Q: What does DFT (PBEsol) give for HfZr₂CN₂ [P3m1]?
A: The average volume per atom is 12.0 Å³ per atom.

Q: What does PET-OMat-S (machine-learned potential) give for ScGaN₂ [P3m1] (+1.5% biaxial strain in the (0001) plane)?
A: The average volume per atom is 13.4 Å³ per atom.

Task: estimate the DFT (PBEsol) result for bromargyrite (silver monobromide) (at 8 GPa).
Answer: average volume per atom 20.4 Å³ per atom
Experiment gives AgBr (Fm-3m) at ambient pressure a volume of 24.04 Å³/atom (diffraction).

Q: What does PET-OMat-S (machine-learned potential) give for Na3As-type trisodium antimonide?
A: The average volume per atom is 29.9 Å³ per atom.
Experimentally, it has a volume of 29.48 Å³/atom (diffraction).

Q: What does PET-OMat-S (machine-learned potential) give for magnesium carbodiimide [R-3m]?
A: The average volume per atom is 11.2 Å³ per atom.

Task: estimate the PBE+D3 result for zinc-blende InP [F-43m] (-2.25% uniaxial strain along [001]).
Answer: average volume per atom 26.1 Å³ per atom
Measurements on unstrained InP (F-43m) find a volume of 25.27 Å³/atom (diffraction).

Q: What does DFT (PBEsol) give for Ir₂RhAg [P3m1]?
A: The average volume per atom is 14.5 Å³ per atom.

Task: estimate the DFT-LDA result for hexagonal titanium diboride (at 7.5 GPa).
Answer: average volume per atom 7.9 Å³ per atom
Experiment gives TiB2 (P6/mmm) at ambient pressure a volume of 8.55 Å³/atom (diffraction).